First-principles data

Task: estimate the PBE result for ZrPb$_{3}$ in Pm$\bar{3}$m, #221.
Answer: mean atomic volume 27.6 Å^3/atom

Task: estimate the r²SCAN result for CrB$_{4}$ in P4$_{2}$/mnm, #136.
Answer: compression modulus 294 GPa
When CrB4 (Pnnm) is measured, the bulk modulus is 232 GPa.

Q: What does PBE give for Mn$_{2}$AlB$_{2}$ MAB phase in Cmmm, #65?
A: The E$_{f}$ is -0.46 eV per atom.

Q: What does HSE06 give for RbCu2TaTe4 in P2?
A: The calculated direct band gap is 1.96 eV, the crystallographic density D$_{x}$ is 5.27 g/cm³ and the decomposition energy ΔE$_{d}$ (compound minus competing phases) is 7 meV per atom.

Q: What does r2SCAN+U+rVV10 give for K$_{3}$TiCl$_{6}$ in P2$_{1}$/c, #14 (remark: the magnetic order is undecided)?
A: The net magnetization is 0.10 μB/atom.

Task: estimate the r²SCAN result for LaGa$_{2}$H in P3m1, #156.
Answer: E$_{f}$ -0.70 eV per atom

Task: estimate the PBE result for LaIrC$_{2}$ in P4$_{1}$, #76.
Answer: crystallographic density D$_{x}$ 9.62 g/cm³, decomposition energy ΔE$_{d}$ (compound minus competing phases) 38 meV per atom, cohesive energy 7.13 eV per atom and Fermi-level density of states 0.19 per eV per atom

Task: estimate the r²SCAN result for V$_{2}$As in Pmmn, #59.
Answer: crystallographic density D$_{x}$ 6.77 g/cm³, decomposition energy ΔE$_{d}$ (compound minus competing phases) 0 meV per atom, cohesive energy 4.64 eV per atom and Fermi-level density of states 0.50 per eV per atom
Experimentally, V2As (phase not stated) has a density of 6.39 g/cm³.

Task: estimate the r2SCAN+rVV10 result for SrLaNiO4 in I4mm.
Answer: E$_{f}$ -2.72 eV per atom

Task: estimate the r²SCAN result for Gd6PdGa3 in C2/m.
Answer: crystallographic density D$_{x}$ 8.30 g/cm³, decomposition energy ΔE$_{d}$ (compound minus competing phases) 38 meV per atom, cohesive energy 4.25 eV per atom and Fermi-level density of states 0.72 per eV per atom

Q: What does r2SCAN+U give for K$_{4}$Mn$_{3}$F$_{12}$ in Cmmm, #65?
A: The E$_{f}$ is -3.01 eV per atom.

Task: estimate the r2SCAN+rVV10 result for LaMnSbN in P4/nmm.
Answer: net magnetization 0.00 μB/atom